formula & symmetry & method & longitudinal sound speed [km/s] & transverse sound velocity [km/s] & Debye temperature (Θ$_{D}$) [K] & experiment \\
\hline
Ti2GeC MAX phase & P63/mmc & OFR2 & 7.48 & 4.46 & 622 & Debye temperature = 625 K (211 MAX phase, calorimetric) \\
antifluorite dimagnesium plumbide & - & BEEF-vdW & 3.49 & 2.07 & 222 & Debye temperature = 275 K (from elastic constants, from measured elastic constants) \\